When LiSr2Mg2N3 (P6_3/mmc, no. 194) is calculated with PBEsol, at 300 K with vibrations, the finite-temperature volume V at 300 K (DFT-PBEsol, vibrations included) is 14.46 Å^3/atom.
When LaAsO4 (I4_1/amd, no. 141) is calculated with PBEsol, at 300 K with vibrations, the finite-temperature volume V at 300 K (DFT-PBEsol, vibrations included) is 14.90 Å^3/atom.
We ran PBEsol, at 300 K with vibrations on Al2SiCN2 (R3m, no. 160) and found that its finite-temperature volume V at 300 K (DFT-PBEsol, vibrations included) is 10.54 Å^3/atom.
When rock-salt RbCl is calculated with PBEsol, at 300 K with vibrations, the finite-temperature volume V at 300 K (DFT-PBEsol, vibrations included) is 36.30 Å^3/atom. When RbCl (Fm-3m) is measured, the volume is 35.63 Å³/atom (diffraction).
We ran PBEsol, at 300 K with vibrations on BaSr4O5 (I4/m, no. 87) and found that its finite-temperature volume V at 300 K (DFT-PBEsol, vibrations included) is 17.85 Å^3/atom.
We ran PBEsol, at 300 K with vibrations on Y6NiI10 (P-1) and found that its finite-temperature volume V at 300 K (DFT-PBEsol, vibrations included) is 36.14 Å^3/atom. Measurements on Y6NiI10 (P-1) find a volume of 36.06 Å³/atom (293 K, diffraction).
When PrAcI6 (P-6, no. 174) is calculated with PBEsol, at 300 K with vibrations, the finite-temperature volume V at 300 K (DFT-PBEsol, vibrations included) is 39.66 Å^3/atom.
When LiF is calculated with PBEsol, at 300 K with vibrations, the finite-temperature volume V at 300 K (DFT-PBEsol, vibrations included) is 8.42 Å^3/atom. Experiment gives LiF (Fm-3m) a volume of 8.17 Å³/atom (diffraction).
We ran PBEsol, at 300 K with vibrations on A-site-ordered perovskite LaCu3Mn4O12 and found that its finite-temperature volume V at 300 K (DFT-PBEsol, vibrations included) is 9.60 Å^3/atom.
When Na2CuAlP2 (Ibam, no. 72) is calculated with PBEsol, at 300 K with vibrations, the finite-temperature volume V at 300 K (DFT-PBEsol, vibrations included) is 18.15 Å^3/atom.
We ran PBEsol, at 300 K with vibrations on V2CrBC2 (Cmcm) and found that its finite-temperature volume V at 300 K (DFT-PBEsol, vibrations included) is 8.66 Å^3/atom.
When KBe2(BO3)F2 (R32, no. 155) is calculated with PBEsol, at 300 K with vibrations, the finite-temperature volume V at 300 K (DFT-PBEsol, vibrations included) is 12.21 Å^3/atom. In experiments on KBe2(BO3)F2 (R32), the volume is 11.78 Å³/atom (diffraction).